Computed values

formula & space group & case & theory & remark & result & experiment \\
\hline
Ba$_{16}$LaMo$_8$O$_{48}$Sc$_7$ & No. 139 & - & r²SCAN+U & the magnetic order is undecided & total magnetic moment per atom 0.1 Bohr magnetons per atom & - \\
F$_7$InSr$_2$ & No. 14 & - & an optimally tuned hybrid (PBE-based) & - & optimally tuned short-range exact-exchange fraction 41.9 %; position variance ⟨r²⟩ − ⟨r⟩² of the tuning Wannier function 0.66 Å² & - \\
BeSe$_4$Zn$_3$ (100) surface & No. 215 & - & r²SCAN+rVV10 & - & specific surface energy 0.8 J/m2 & - \\
InPd$_3$Tm$_2$ & No. 164 & - & r²SCAN & - & bulk elastic modulus 113 GPa & - \\
CuI$_2$O$_6$ & No. 4 & - & r²SCAN+U+rVV10 & - & mean atomic volume 14 Å³ per atom & - \\
Ge$_6$Li$_2$O$_{16}$Zn$_3$ & No. 4 & - & r²SCAN & - & total magnetic moment per atom 0.0 Bohr magnetons per atom & - \\
Sr17ScCu18P18 & P-3m1 & - & r²SCAN & the magnetic order is undecided & total magnetic moment per atom 0.0 Bohr magnetons per atom & - \\
Mg2Ir5SiB2 & P4/mbm & (110) surface & r²SCAN & - & WF 4.6 eV & - \\
FeMnO$_6$Y$_2$ & No. 14 & - & r²SCAN+U & - & mean atomic volume 11 Å³ per atom & - \\
LiSmW2O8 & I-4 & (100) surface & r²SCAN & - & specific surface energy 0.9 J/m2 & - \\
Li$_{18}$O$_{36}$Ta$_{17}$Tc & No. 156 & - & r²SCAN & the magnetic order is undecided & largest local moment 1.41 Bohr magnetons; saturation magnetisation μ_0M_s 0.03 T; ferromagnetic stabilization energy relative to the lowest competing magnetic order 0.0 meV per magnetic atom & - \\
ordered Ga$_{0.75}$Al$_{0.25}$N (120) surface & No. 31 & - & r²SCAN & - & specific surface energy 2.0 J/m2 & - \\
ordered Ge$_{0.5}$Si$_{0.5}$Se$_2$ & No. 82 & - & r²SCAN & - & total magnetic moment per atom 0.0 Bohr magnetons per atom & - \\
Ba3SrN2F2 & Cm & - & DD-RSH-CAM & - & theoretical band gap energy E$_g$ from DD-RSH-CAM 2.95 eV & - \\
Ag$_2$GeHgS$_3$Te & No. 8 & - & a fit to the RPA's screening (on r²SCAN's bands) & - & screening parameter 1.23 Å⁻¹ & - \\
CaO$_{32}$Sr$_7$Ti$_{12}$ & No. 8 & - & HSE06 & - & mean atomic volume 13 Å³ per atom & - \\
Ag$_2$O$_4$SiZn & No. 7 & interstitial Cu atom (Cu$_{\mathrm{i}}$) & the study of a defect (r²SCAN, against HSE06's band edges) & - & defect formation energy E$_f$ (E$_F$ at midgap, most favorable chemical potentials) 1.57 eV; formation energy of interstitial Cu at mid-gap, referenced to elemental Cu 0.40 eV & - \\
Ag$_8$In$_7$RhSe$_8$Te$_8$ (10$\bar{1}$) surface & No. 5 & - & r²SCAN+rVV10 & - & specific surface energy 0.4 J/m2 & - \\
GeNNb$_2$ & No. 194 & - & r²SCAN & - & E$_f$ -0.7 eV atom⁻¹ & - \\
LiCd2InSe4 & Pmn21 & - & r²SCAN & - & D$_{calc}$ 4.98 g/cm^3; decomposition energy ΔE$_d$ (compound minus competing phases) -1 meV per atom; E$_{coh}$ 2.94 eV atom⁻¹ & - \\
ScPt2Sn & Fm-3m & - & r²SCAN & - & E$_f$ -0.9 eV atom⁻¹ & - \\
LiNa$_3$O$_5$Te & No. 2 & - & r²SCAN+rVV10 & - & bulk elastic modulus 67 GPa & - \\
RbYCdS3 & Cmcm & - & r²SCAN+rVV10, without spin-orbit coupling, over all directions & - & conduction-band effective mass 0.61 mₑ & - \\
ordered CdTe$_{0.25}$S$_{0.75}$ & No. 215 & - & G0W0 from r²SCAN & - & theoretical QP gap at the G0W0 level 1.88 eV & - \\
Ca2Ni3O8 & C2/m & - & HSE06 & - & theoretical smallest direct band-gap energy E$_g$,dir 2.72 eV & - \\
In5Se & C2/m & - & r²SCAN+rVV10 & - & mean atomic volume 27 Å³ per atom & - \\
pyrite-type RuTe$_2$ & - & - & HSE06 & - & theoretical energy band gap 0.7 eV & band gap 0.39 eV (single crystal, optical absorption) \\
B$_3$LaNiO$_7$ & No. 67 & - & r²SCAN & - & E$_f$ -2.7 eV atom⁻¹ & - \\
N$_4$ScZr$_5$ & No. 12 & - & r²SCAN & - & shear modulus 103 GPa; Young's modulus 259 GPa & - \\
TeSe4 & Cc & - & r²SCAN+rVV10 & - & D$_{calc}$ 4.56 g/cm^3; decomposition energy ΔE$_d$ (compound minus competing phases) 116 meV per atom; E$_{coh}$ 2.54 eV atom⁻¹ & - \\
InTi (110) surface & No. 123 & - & r²SCAN & - & specific surface energy 1.3 J/m2 & - \\
Ca$_2$RhZn$_6$ & No. 164 & - & r²SCAN & - & theoretical energy band gap 0.0 eV & - \\